[r2SCAN+rVV10] orthorhombic SiC [Pbam]: magnetic moment = 0.00 μB per atom
[r2SCAN] rhombohedral Zr3Ta2N6 [R-3m], (0001) face: work function = 5.07 eV
[r2SCAN] thoreaulite (SnTa2O6): formation energy = -2.74 eV per atom
[derived from a search for surface states (r2SCAN)] InAlP2 [Pmc21] (remark: may differ on a face or cut of like energy): share of the crystal's semilocal gap that the face keeps = 94 %
[r2SCAN] tetragonal Mn2Fe3O2 [I4/mmm]: largest atomic moment = 3.94 μB, magnetisation = 2.55 T, size of the spin polarisation at Fermi level = 33 %, lead of parallel spins over the best other order = 9 meV per magnetic atom
[B3LYP] BeCd7Si8As12P4 [P1]: density = 4.50 g/cm³, energy above competing phases = 31 meV/atom
[the study of a defect (r2SCAN+rVV10, against HSE06's band edges)] orthorhombic In7AsP6 [Cmc2_1], Zn-on-In substitution (ZnIn): defect's formation energy in mid-gap, under the growth that favours it = 0.22 eV
[r2SCAN] trigonal Hf4AsN4Te [P-3m1]: bulk modulus = 152 GPa
[r2SCAN] triclinic PbTi8Ge15O48 [P1], (110) face: surface energy = 0.67 J/m²
[r2SCAN] orthorhombic Sc3O4F [Pnma]: volume = 13.3 Å³ per atom
[r2SCAN] tetragonal Mg4Ag11Be [P4mm]: volume = 16.9 Å³ per atom
[r2SCAN] monoclinic Ca2HgO2(O2) [C2/m], (111) face: surface energy = 0.49 J/m²
[r2SCAN] triclinic CuWO4 [P-1]: bulk modulus = 117 GPa; vs experiment: bulk modulus = 139 GPa (triclinic cuproscheelite, high-pressure powder x-ray diffraction)
[r2SCAN] monoclinic CaGaGeN3 [Cc], (100) face (remark: may be polar): surface energy = 1.65 J/m²
[r2SCAN+rVV10] monoclinic BiTeSe [C2/m]: density = 7.00 g/cm³, energy above competing phases = 52 meV/atom, cohesive energy = 2.86 eV/atom
[r2SCAN+rVV10] rhombohedral Ga10Se13 [R3]: formation energy = -0.66 eV per atom